DFT results

At the r²SCAN level, VSi5C6 (space group P3m1, #156) shows a net spin moment of 0.08 Bohr magnetons per atom. At the r²SCAN level, Fe3Ni2 (space group C2/m, #12) shows a net spin moment of 1.96 Bohr magnetons per atom. Experimentally, Fe0.6Ni0.4 (alloy, Fm-3m) has a saturation moment per atom of 1.673 μB (5 K, SQUID magnetometry). According to HSE06, Mn2BiCl (space group P-6m2, #187) has a net spin moment of 0.00 Bohr magnetons per atom. At the r²SCAN level, vanadium trichloride (space group R-3, #148) (+1.5% biaxial strain in (0001), no Poisson relaxation) (remark: not the ground state) shows a net spin moment of 0.00 Bohr magnetons per atom. According to AM05, V3Sb2Se3 (space group P-62m, #189) has a net spin moment of 0.43 Bohr magnetons per atom. According to LDA, YMoSe3 (space group P3m1, #156) (ε_[11-20] = -0.75%, uniaxial) has a net spin moment of 0.00 Bohr magnetons per atom. At the r²SCAN level, GaFeO3 (space group R3c, #161) (at the lattice parameters of InFeO3) shows a net spin moment of 1.00 Bohr magnetons per atom. When unstrained GaFeO3 (orthorhombic Pc2_1n, Pna21) is measured, the saturation moment per atom is 0.09 μB (ceramic, 5 K, vibrating sample magnetometry). At the RPBE level, Mn5Se8 (space group C2/m, #12) shows a net spin moment of 0.19 Bohr magnetons per atom. At the GGA-PBE level, ZrMnSn2 (space group Pmm2) (spins alternating (100) planes) shows a net spin moment of 0.00 Bohr magnetons per atom. According to GGA-PBE, SrFeNO2 (space group P4/mmm, #123) (+2% biaxial strain in (001), no Poisson relaxation) has a net spin moment of 0.42 Bohr magnetons per atom. According to B3LYP, brucite-type H2NiO2 has a net spin moment of 0.40 Bohr magnetons per atom. According to WC, antiperovskite tetracobalt nitride has a net spin moment of 1.22 Bohr magnetons per atom. At the GGA-PBEsol level, Ba2LaCo3O7 (space group Pmmm) shows a net spin moment of 0.51 Bohr magnetons per atom. At the rev-vdW-DF2 level, MnPTe3 (space group C2, #5) shows a net spin moment of 0.01 Bohr magnetons per atom. At the GGA-PBE level, Mn5Ga2C3 (space group R3m, #160) shows a net spin moment of 0.00 Bohr magnetons per atom. According to LDA, Ni3Ru (space group R-3m, #166) has a net spin moment of 0.21 Bohr magnetons per atom. According to LDA, MnPt2Pd9 (space group P-3m1, #164) (remark: doubtful) has a net spin moment of 0.41 Bohr magnetons per atom. According to PBE+U, Li12Mn4SO11 (space group Amm2, #38) (remark: not the ground state) has a net spin moment of 0.57 Bohr magnetons per atom. According to r²SCAN, VNiSi (space group F-43m, #216) has a net spin moment of 0.33 Bohr magnetons per atom. At the r²SCAN level, Sr2ScReO6 (space group Fm-3m, #225) (+1.5% equibiaxial strain in (001)) (remark: doubtful) shows a net spin moment of 0.20 Bohr magnetons per atom. According to LDA, Nb2Re2S5Se3 (space group P3m1, #156) has a net spin moment of 0.00 Bohr magnetons per atom. According to revTPSS, TiNbCrN3 (space group P3m1) has a net spin moment of 0.41 Bohr magnetons per atom. At the vdW-DF-cx level, CrTaTe4 (space group P2/m) (spins alternating (001) planes) shows a net spin moment of 0.00 Bohr magnetons per atom. According to GGA-PBE, ScNi4Zn8 (space group I4/mmm, #139) has a net spin moment of 0.00 Bohr magnetons per atom. According to GGA-PBE, tetragonal SRO327 (ε_[100] = +2%, uniaxial) has a net spin moment of 0.34 Bohr magnetons per atom. According to TPSS, Hf2CrN3 (space group I4/mmm, #139) has a net spin moment of 0.41 Bohr magnetons per atom. At the GGA-PBEsol level, tetragonal perovskite monostrontium ruthenate (space group I4/mcm, #140) shows a net spin moment of 0.34 Bohr magnetons per atom. In the lab, SrRuO3 (GdFeO3-type orthorhombic perovskite, Pnma) shows a saturation moment per atom of 0.32 μB (approximate). At the GGA-PBEsol level, Pb2FeCoO6 (space group Fm-3m, #225) shows a net spin moment of 0.55 Bohr magnetons per atom. At the LDA level, Hf5Co4Ni (space group P4/mmm, #123) (+1% equibiaxial strain in (001)) shows a net spin moment of 0.00 Bohr magnetons per atom. At the GGA-PBE level, Mn2PtPd (space group Pmmm, #47) (ε_[100] = +2.4%, uniaxial) shows a net spin moment of 0.00 Bohr magnetons per atom. According to optB86b-vdW, VPt3Se8 (space group P-3m1, #164) (+2% [1-100] uniaxial strain, lateral dimensions fixed) has a net spin moment of 0.14 Bohr magnetons per atom. At the rev-vdW-DF2 level, FeVN2Cl2 (space group P-6m2, #187) shows a net spin moment of 0.75 Bohr magnetons per atom.